Calculated properties

(100) manganese aluminum surface (Pmma), 21.3 Å film by PET-OMat-S (machine-learned potential) => surface energy 1.6 J/m2
D022 NbPd3 (I4/mmm) by DFT (r2SCAN) => lattice constant a 3.901 Å, lattice constant c 8.025 Å; vs experiment: a = 3.87, c = 7.96 Å (diffraction)
Nb3Ni (Pm-3n), Pt substituting for Ni, 1 in 8 by HSEsol => density of states within about 0.4 eV of the Fermi level 0.805 states/eV per atom
HfMoZr4N6 (Pm) by DFT (r2SCAN) => formation energy -1.7 eV/atom
TiNiCu2, slab model of the (010) surface, about 8 Å thick (on the ordered crystal's own axes), with Pt for the outermost Cu by mBEEF (remark: doubtful: the cells may differ in a second way, such as a distortion that only some of them made, so their differences needn't come from the stated change) => density of states within about 0.2 eV of the Fermi level 0.678 states/eV per atom
(110) MnRhCoZn surface (F-43m), 4.1 Å film by hybrid DFT (HSE06) => net magnetic moment 1.7 μB/atom
palladium silicide (P31m), rhenium at the silicon position (Re(Si)) (site 2 of 2), 1 in 9 by hybrid DFT (HSE06) => substitution energy 4.3 eV
Ba2UMnS6 (Fm-3m) by SOGGA => volume 23 Å³/atom
MgScPt4Si2 (Amm2), Cu substituting for Pt (site 2 of 2), 1 in 12 by r²SCAN+SOC => density of states within about 0.4 eV of the Fermi level 0.289 states/eV per atom
211 MAX phase Ta2AlC, lithium at the tantalum position (Li(Ta)), 1 in 16 by DFT (LDA) (remark: doubtful: it includes the strain energy of another functional's geometry) => substitution energy 1.7 eV
(110) ordered Ta0.5Nb0.5W0.5Mo0.5 surface (F-43m), 9.1 Å film by DFT-PBEsol => surface energy 3.0 J/m2
(11-20) MnFe2Ni surface (P3m1), 3.7 Å film by hybrid DFT (HSE06) => net magnetic moment 2.9 μB/atom
BaAg2SiS2Te2 (C2) by DFT-PBEsol (remark: without LO-TO splitting) => highest zone-center phonon frequency 517 cm-1
(101) Mg2Rh2Zn surface (P4/mbm), 13.2 Å film by DFT-PBEsol => work function 3.9 eV
Sn2Pt2SSe7 (Cm) by r²SCAN+rVV10 => lattice constant a 12.96 Å, lattice constant b 7.520 Å, lattice constant c 5.787 Å, density 7.141 g/cm³, mean distance to the nearest neighbour 2.517 Å, β of the conventional cell 90.89 °
Pt2Ni (I4/mmm) by PBEsol+DMFT => largest lasting moment of a d shell in the paramagnet 0.349 μB, largest instantaneous moment of a d shell 1.063 μB, mass enhancement of the quasiparticles 1.441